(C6H8N2)(C6I2F4) (P-1): theory against experiment

Volume
- calculated, r²SCAN+rVV10: 12.16 Å³/atom
- experiment: 12.79 Å³/atom (106 K, diffraction)